Calculated properties

| crystal | symmetry | theory | remark | result | measured |
|---|---|---|---|---|---|
| Ti5Zn2Sn | I4/mmm | r2SCAN meta-GGA | - | second-order elastic constant C11 154 GPa; second-order elastic constant C12 104 GPa; second-order elastic constant C13 90.0 GPa; second-order elastic constant C33 158 GPa; second-order elastic constant C44 93.4 GPa; second-order elastic constant C66 96.4 GPa | - |
| Sc6NiSn2 | P-62m | r2SCAN meta-GGA | - | relative change in magnetic moment per unit volumetric strain, (dM/M)/(dV/V) 0.09; bulk modulus (K) 76.1 GPa | - |
| Cu2SbBr6 | C2/m | r²SCAN+U+rVV10 | - | formation energy -0.50 eV atom⁻¹ | - |
| N3WY | Ama2 | r2SCAN meta-GGA | - | me* 0.87 m_e | - |
| Al3Cu3HfZr2 | Amm2 | r2SCAN meta-GGA | - | second-order elastic constant C44 74.6 GPa; second-order elastic constant C55 112 GPa; second-order elastic constant C66 113 GPa | - |
| AsBa2GaSb | P21/m | r²SCAN+rVV10 | - | dNN(Ga–As) 2.37 Å; dNN(Ga–Sb) 2.73 Å; dNN(Ba–As) 3.10 Å | - |
| Ca2AgPuO6 | C2/m | r2SCAN meta-GGA | - | ΔE to next VB (same spin) 0.28 eV | - |
| AgCdKS2 | P2/c | r2SCAN meta-GGA | - | r2SCAN gap without SOC 2.41 eV | AgCdKS2 (alloy, P-3m1): band gap 1.92 eV (diffuse reflectance) |
| CaLaNO | Pbcm | r²SCAN shifted to the HSE06 gap | - | RI at 589 nm (along a) 2.20; refractive index nb at 589 nm 2.49; RI at 589 nm (along c) 2.40 | - |
| Hf8NiTe6 | Pmmn | r2SCAN meta-GGA | - | second-order elastic constant C44 28.1 GPa; second-order elastic constant C55 39.3 GPa; second-order elastic constant C66 46.0 GPa | - |
| K3Mg2O6Pa | C2/m | r2SCAN meta-GGA | - | me* 29.00 m_e | - |
| Y3Cu2B2N3 | I4/mmm | r2SCAN meta-GGA | - | second-order elastic constant C11 276 GPa; second-order elastic constant C12 138 GPa; second-order elastic constant C13 86.1 GPa; second-order elastic constant C33 376 GPa; second-order elastic constant C44 109 GPa; second-order elastic constant C66 128 GPa | - |
| Ir2MgRh3 | C2/m | r2SCAN meta-GGA | - | closest Rh–Rh contact distance 2.67 Å; dNN(Rh–Ir) 2.68 Å; dNN(Mg–Rh) 2.71 Å | - |
| orthorhombic perovskite potassium calcium trifluoride | - | r2SCAN meta-GGA | - | second-order elastic constant C11 87.1 GPa; second-order elastic constant C12 29.6 GPa; second-order elastic constant C13 46.0 GPa; second-order elastic constant C22 93.4 GPa; second-order elastic constant C23 33.3 GPa; second-order elastic constant C33 77.5 GPa | - |
| CaGe2Ir2 | I4/mmm | r2SCAN meta-GGA | metallic, and in good metals electrons carry most of the heat | carrier thermal conductivity at 300 K according to the Wiedemann–Franz law 47 W m⁻¹ K⁻¹; Pugh ratio (K/G) 1.75; speed of sound (longitudinal) 4.68 km/s; transverse elastic wave velocity vt 2.67 km/s; Debye sound velocity vD 2.96 km/s; Debye temp. 337 K; minimum lattice thermal conductivity 0.81 W m⁻¹ K⁻¹ | - |
| AuO8P2Pa | C2/m | r2SCAN meta-GGA | - | VB1–VB2 splitting 0.01 eV | - |